Simulation summary

Q: What does MACE-MPA-0 (machine-learned potential) give for the (110) facet of cubic LaO (No. 225) (5.4 Å thin film)?
A: The specific surface energy is 1.26 J m-2.

Q: What does HSE06@PBE give for hexagonal BN (No. 187)?
A: The calculated energy gap is 5.63 eV.
In the lab, BN (P-6m2) shows an optical gap of 6.04 eV (deep-UV cryogenic micro-photoluminescence of the exciton).

Task: estimate the PBEsol result for the (100) surface of CoAuSi2 (Pmn21) (5.2 Å film).
Answer: work function φ 4.65 eV

Task: estimate the r2SCAN result for the (100) facet of tetragonal NiZnAl$_4$ (No. 97) (12.1 Å thin film).
Answer: N(E) within ~0.2 eV of E$_F$ 0.406 states/eV per atom

Q: What does PBE+D3(BJ) give for monoclinic ordered Hf$_{0.25}$Ti$_{0.5}$Zr$_{0.25}$S$_2$ (No. 10)?
A: The cell parameter a is 6.055 angstrom, the b is 3.499 angstrom, the cell parameter along the c axis is 11.27 angstrom and the angle between the a and c axes of the conventional cell is 90.18 degrees.

Task: estimate the r2SCAN result for the (001) facet of cubic Al (No. 225) (22.1 Å thin film).
Answer: work function φ 4.35 eV
Experiment gives it a work function of 4.41 eV (fcc, (001) face).

Task: estimate the r2SCAN result for an isolated sheet of ZrSnS$_2$Te$_2$.
Answer: N(E) within ~0.4 eV of E$_F$ 0.260 states/eV per atom

Q: What does MACE-MPA-0 (machine-learned potential) give for C substituting for N (site 4 of 4) in GeSi2N4 (P21/m) (1 in 16)?
A: The energy of substitution is 2.77 eV.

Task: estimate the r2SCAN result for antimony at the indium position in rhombohedral InPbTe$_2$ (No. 166) (substitution level 1/7) (remark: doubtful).
Answer: N(E) within ~0.4 eV of E$_F$ 0.392 states/eV per atom

Q: What does LDA give for triclinic Pd$_3$PtSe$_4$S$_4$ (No. 2) (remark: doubtful: it relaxed to a cell whose proportions differ from the given one's by over 8%)?
A: The E$_f$ is -0.30 eV atom⁻¹.

Task: estimate the HSEsol result for a sheet of Cr4O4Br3Cl.
Answer: calculated energy gap 2.99 eV

Q: What does PBEsol give for a neutral tantalum-on-hafnium antisite in monoclinic Hf$_2$Ta$_3$C$_5$ (No. 12) (30-atom supercell)?
A: The mean outward displacement of first-shell atoms from the defect site is -0.032 angstrom and the largest host-atom relaxation distance is 0.035 angstrom.

Q: What does r2SCAN give for the (100) surface of GeTiO4 (P-421m) (6.8 Å film)?
A: The average nearest-neighbor distance is 1.846 angstrom, the slab thickness between the outermost nuclei is 6.385 angstrom and the shortest interatomic distance is 1.817 angstrom.

Q: What does RPBE give for the (001) facet of tetragonal RuO$_2$ (No. 136) (6.2 Å thin film) (remark: doubtful: it includes the strain energy of another functional's geometry)?
A: The specific surface energy is 1.39 J m-2.

Task: estimate the PET-OMat-S (machine-learned potential) result for hexagonal Ba$_2$ScCAs (No. 187).
Answer: wavenumber of the lowest-lying optical phonon at the Brillouin zone centre (negative if imaginary) 36.30 1/cm

Q: What does PBE give for a slab cut parallel to the (110) plane of Co$_2$Pd (thickness ≈ 7 Å, indexed as {100} in the underlying cubic cell, Ag substituted for the outermost Pd)?
A: The N(E) within ~0.2 eV of E$_F$ is 0.876 states/eV per atom, the DOS spin polarization near E$_F$ is -65.07 % and the largest single-site spin moment (m$_{max}$) is 1.874 Bohr magnetons.

Q: What does LDA give for zinc-blende GaSb?
A: The cell volume per atom is 27.8 Å³/atom.

Q: What does HSEsol give for a neutral vacant tungsten site in monoclinic ZnWO$_4$ (24-atom supercell)?
A: The calculated largest eigenvalue gap in the neighborhood of the Fermi level is 1.345 eV, the calculated HOMO-LUMO gap is 0.000 eV, the net spin magnetic moment per cell is 6 Bohr magnetons and the largest single-site spin moment (m$_{max}$) is 1.089 Bohr magnetons.

Q: What does PBE give for antimony at the tin position in orthorhombic ZnSnCTe (No. 24) (25% Sb doping, -1% biaxial strain in the (001) plane ({001} in the parent tetragonal cell))?
A: The cell parameter a is 5.321 angstrom, the b is 5.438 angstrom, the cell parameter along the c axis is 12.30 angstrom, the average bond length at the dopant site (2 nearest neighbors) is 2.225 angstrom and the relative variation of the volume per atom is 0.941 %.

Q: What does PET-MAD-S 1.6 (machine-learned potential) give for orthorhombic ordered AlP$_{0.8}$Sb$_{0.2}$ (No. 44)?
A: The cell volume per atom is 22.1 Å³/atom.

Task: estimate the r2SCAN result for a neutral selenium-on-sulfur antisite in rhombohedral ordered ZnS$_{0.5}$Se$_{0.5}$ (No. 160) (28-atom supercell).
Answer: mean outward displacement of first-shell atoms from the defect site 0.086 angstrom and largest host-atom relaxation distance 0.086 angstrom

Q: What does r2SCAN give for germanium at the antimony position (next to 1 B) in monoclinic ordered In$_{1.5}$Al$_{0.5}$BSb$_3$ (No. 3) (substitution level 1/12)?
A: The cell parameter a is 5.912 angstrom, the b is 6.224 angstrom, the cell parameter along the c axis is 9.368 angstrom, the mean separation between the doped site and its nearest neighbour (NN) is 2.152 angstrom and the relative variation of the volume per atom is -2.099 %.

Task: estimate the PBE result for a neutral vacant indium site (10-fold site) in rhombohedral In$_5$Bi (No. 166) (24-atom supercell).
Answer: mean outward displacement of first-shell atoms from the defect site -0.045 angstrom and largest host-atom relaxation distance 0.211 angstrom

Task: estimate the PBEsol result for γ′-Cu$_3$Al.
Answer: cell volume per atom 12.1 Å³/atom

Q: What does PBEsol give for 2H-ZnSe?
A: The cell volume per atom is 22.4 Å³/atom.
Experiment gives it a volume of 22.39 Å³/atom (diffraction).

Q: What does vdW-DF-cx give for the (010) surface of LaNiC2 (Amm2) (9.1 Å film)?
A: The work function φ is 3.12 eV.

Task: estimate the r2SCAN result for the (010) facet of orthorhombic ordered Ta$_{0.5}$Nb$_{0.5}$WO$_4$ (No. 35) (7.0 Å thin film).
Answer: work function φ 5.01 eV

Task: estimate the PBEsol result for Nb4C3N (Pm-3m) (remark: doubtful: the cell and its end members may not have kept one structure).
Answer: excess enthalpy over a mechanical mixture of Fm-3m NbC and Fm-3m NbN -16.43 meV per atom

Q: What does LDA give for an isolated sheet of rhombohedral ordered In$_{0.5}$Ga$_{0.5}$S$_{0.5}$Se$_{0.5}$ (No. 160) (3L) (remark: doubtful)?
A: The ionization energy is 4.90 eV.

Q: What does r2SCAN give for indium at the germanium position (site 2 of 2) in monoclinic ordered Hf$_{0.5}$Zr$_{0.5}$GeO$_4$ (No. 5) (substitution level 1/4)?
A: The net spin magnetic moment per cell is 0.999 Bohr magnetons and the largest single-site spin moment (m$_{max}$) is 0.111 Bohr magnetons.

Task: estimate the LDA result for the (110) facet of tetragonal ScGaAl$_2$P$_4$ (No. 123) (10.3 Å thin film).
Answer: work function φ 4.95 eV

Task: estimate the PET-MAD-S 1.6 (machine-learned potential) result for cubic Zr$_4$GeC$_3$ (No. 215).
Answer: bulk modulus K 131 GPa